1. Ga₂Hg₂Sm (I4/mmm, no. 139): r2SCAN (remark: 4f levels left out) calculated energy band gap 0.00 eV
2. MnZn₄Te₅ (I-4, no. 82): r2SCAN+rVV10 volumetric mass density 5.52 g/cm^3, E_compound − E_competing phases 10 meV atom⁻¹, cohesive energy E_c 2.80 eV/atom
3. CuCeNTe (P4/nmm, no. 129): HSE06 calculated energy band gap 0.81 eV
4. WMn₁₄Ba₁₄O₃₁ (F23, no. 196): r2SCAN+U volumetric mass density 5.03 g/cm^3, E_compound − E_competing phases 118 meV atom⁻¹
5. InCu₂Sc₂ (P4/mbm, no. 127): r2SCAN calculated energy band gap 0.00 eV
6. TlAs (P21/c): r2SCAN+rVV10 formation energy 0.00 eV/atom
7. Bi2ZnTiO6 (I4mm): r2SCAN+rVV10 calculated energy band gap 1.96 eV
8. Gd2Os3Ir6B6 (P6/mmm): r2SCAN volumetric mass density 14.84 g/cm^3, E_compound − E_competing phases 106 meV atom⁻¹, cohesive energy E_c 7.10 eV/atom, total DOS at the Fermi energy 0.34 per eV per atom
9. Hf4CuIn2 (Cmmm): r2SCAN mean atomic volume 20.1 Å³ per atom
10. PuNa₅O₆ (C2/m, no. 12): r2SCAN volumetric mass density 4.95 g/cm^3, E_compound − E_competing phases -79 meV atom⁻¹, cohesive energy E_c 4.30 eV/atom
11. cadmium selenite (Pnma, no. 62): HSE06 calculated minimum vertical gap between the valence and conduction bands 4.84 eV
12. V₄MgO₅ (I4/m, no. 87): r2SCAN mean atomic volume 9.8 Å³ per atom
13. U₅Sb₄ (P6₃/mcm, no. 193): r2SCAN+rVV10 (remark: the magnetic order is undecided) magnetization M 2.02 μB per atom
14. orthorhombic dicalcium silicide: r2SCAN volumetric mass density 2.18 g/cm^3, E_compound − E_competing phases -43 meV atom⁻¹, cohesive energy E_c 3.49 eV/atom; vs measured: density = 2.12 g/cm³ (X-ray density)
15. Cu₄La₂O₇ (C2/m, no. 12): r2SCAN+rVV10 G-modulus 37.9 GPa, Young's modulus 94.7 GPa
16. dilead silicate (P-42₁m, no. 113): PBE formation energy -1.78 eV/atom; vs measured: Pb2SiO4 (phase not stated): formation enthalpy = -1363.1 kJ/mol (298 K)
17. OsLaSi₃ (I4mm, no. 107): r2SCAN calculated energy band gap 0.00 eV
18. PdPtI4 (R-3): HSE06+D3 magnetization M 0.00 μB per atom
19. double perovskite OsBa₂NaO₆: r2SCAN+rVV10 volumetric mass density 6.95 g/cm^3, E_compound − E_competing phases -85 meV atom⁻¹, cohesive energy E_c 5.39 eV/atom, total DOS at the Fermi energy 0.37 per eV per atom
20. TlSr (Pm-3m, no. 221): PBE magnetization M 0.00 μB per atom
21. potassium hexafluoroplatinate (P-3m1, no. 164): PBE mean atomic volume 16.1 Å³ per atom; vs measured: volume = 14.81 Å³/atom (diffraction)
22. aluminum orthotantalate (C2/m, no. 12): r2SCAN G-modulus 88 GPa, Young's modulus 230 GPa
23. Ag₃RbCs₂Sb₂ (R-3m, no. 166): r2SCAN volumetric mass density 5.14 g/cm^3, E_compound − E_competing phases 23 meV atom⁻¹, cohesive energy E_c 2.38 eV/atom
24. rock-salt manganese monoselenide: HSE06 magnetization M 0.00 μB per atom
25. uranium rhodium germanide (P-62m, no. 189): r2SCAN largest atom-resolved magnetic moment 2.09 μB, magnetization 0.46 T, abs((N_↑ − N_↓)/(N_↑ + N_↓)) at E_F 74 %, FM stabilisation energy against the most favourable competing order 15 meV per magnetic atom; vs measured: URhGe (Pnma): saturation moment per atom = 0.1357 μB (single crystal, 2 K, SQUID magnetometry); URhGe (orthorhombic TiNiSi type, Pnma): ordered moment = 0.4 μB (for U)
26. caesium silver antimony chloride (P4/mmm, no. 123): HSE06 calculated energy band gap 0.79 eV
27. thallium cadmium trifluoride (P3m1, no. 156): r2SCAN mean atomic volume 16.9 Å³ per atom
28. CuTe2Br (P21/c): HSE06 calculated minimum vertical gap between the valence and conduction bands 1.58 eV; vs measured: optical gap = 1.2 eV (single crystal, 298 K, spectral reflectance)
29. sodium beryllium borate fluoride (R32, no. 155): r2SCAN+rVV10 formation energy -3.00 eV/atom
30. Li2TcBr6 (P312): r2SCAN+rVV10 magnetization M 0.00 μB per atom
31. La2Ti2O7 (I4/mmm): r2SCAN+U magnetization M 0.00 μB per atom
32. NiV₃H₈ (Pm-3m, no. 221): r2SCAN formation energy -0.18 eV/atom